Task: estimate the HSE06 result for helvine (Be<sub>3</sub>Mn<sub>4</sub>Si<sub>3</sub>O<sub>12</sub>S) (remark: in its own antiferromagnetic order).
Answer: net magnetic moment μ 0.0 μ_B/atom

Q: What does r2SCAN+rVV10 give for fcc strontium?
A: The net magnetic moment μ is 0.2 μ_B/atom.

Q: What does BLYP give for CuAl2-type iron digermanide (remark: in its own antiferromagnetic order)?
A: The net magnetic moment μ is 0.0 μ_B/atom.

Task: estimate the r2SCAN result for rhombohedral LuFe<sub>2</sub>O<sub>4</sub> (R-3m, no. 166) (remark: in its own antiferromagnetic order).
Answer: net magnetic moment μ 0.0 μ_B/atom
In the lab, it shows a saturation moment per atom of 0.4143 μB (charge-ordered layered rhombohedral-derived, magnetisation).

Q: What does optB88-vdW give for rock-salt ytterbium arsenide?
A: The net magnetic moment μ is 0.0 μ_B/atom.

Q: What does vdW-DF3-opt2 give for Yb2Ti2O7 (Fd-3m)?
A: The net magnetic moment μ is 0.2 μ_B/atom.

Q: What does r2SCAN+D3 give for cubic GdIn<sub>3</sub> (Pm-3m, no. 221) (remark: in its own antiferromagnetic order)?
A: The net magnetic moment μ is 0.0 μ_B/atom.

Q: What does r2SCAN+D4 give for CeOs4P12 (Im-3) (remark: in its own antiferromagnetic order)?
A: The net magnetic moment μ is 0.0 μ_B/atom.

Q: What does BLYP give for orthorhombic YTiO<sub>3</sub>?
A: The net magnetic moment μ is 0.2 μ_B/atom.
Experimentally, it has a saturation moment per atom of 0.168 μB (orthorhombic GdFeO3-type perovskite, single crystal, 5 K, SQUID magnetometry).

Task: estimate the revTPSS result for hexagonal Sc<sub>5</sub>Pb<sub>3</sub> (P6<sub>3</sub>/mcm, no. 193).
Answer: net magnetic moment μ 0.0 μ_B/atom

Q: What does BLYP give for cubic CeB<sub>6</sub> (cerium hexaboride) (Pm-3m, no. 221) (remark: in its own antiferromagnetic order)?
A: The net magnetic moment μ is 0.0 μ_B/atom.

Task: estimate the vdW-DF3-opt2 result for NbFeSb (F-43m).
Answer: net magnetic moment μ 0.0 μ_B/atom

Task: estimate the OFR2 result for CsCl-type RuGa.
Answer: net magnetic moment μ 0.0 μ_B/atom

Q: What does LDA give for orthorhombic VAu<sub>2</sub> (Cmcm, no. 63) (remark: in its own antiferromagnetic order)?
A: The net magnetic moment μ is 0.0 μ_B/atom.

Q: What does PBE0 give for orthorhombic Ba<sub>2</sub>GdInTe<sub>5</sub> (Cmc2<sub>1</sub>, no. 36) (remark: in its own antiferromagnetic order)?
A: The net magnetic moment μ is 0.0 μ_B/atom.

Q: What does r2SCAN+D3 give for tetragonal CeB<sub>4</sub> (cerium tetraboride) (P4/mbm, no. 127)?
A: The net magnetic moment μ is 0.0 μ_B/atom.